Calculated properties

crystal	space group	system	theory	V/N [Å^3/atom]	lab value
BeCdSe₄Zn₂	Pmm2	-	PET-OMat-S (machine-learned potential)	23.3	-
antiperovskite tetracobalt nitride	-	under biaxial strain of -3% in the (111) plane	PBEsol	9.6	-
CdHg₃STe₃	R3m	-	PET-MAD-S 1.6 (machine-learned potential)	32.9	-
Mg₇Se₆Te	R3m	-	PBEsol	27.1	-
As₄HgSn₂Zn	I-4	-	PET-OMAD-S (machine-learned potential)	26.5	-
K2ThPbSeS3	Pm	-	r²SCAN	29.5	-
RuTi₂	I4/mmm	-	vdW-DF3-opt1	14.8	-
AlAs₃Ga₄P₂	R3m	-	r²SCAN	21.8	-
MgAl2O4 spinel	Fd-3m	+1.6% uniaxial strain along [110]	r²SCAN	9.5	unstrained MgAl2O4 (Fd-3m): volume = 9.45 Å³/atom (diffraction)
CdGe₂P₃SbZn	P1	pressure: 8 GPa	PBEsol	20.8	-
Li4HgP2	R-3m	-	PET-OMAD-S (machine-learned potential)	18.4	-
ordered GaP₀.₂As₀.₈	I-4m2	under biaxial strain of +1.6% in the (001) plane	r²SCAN	22.6	-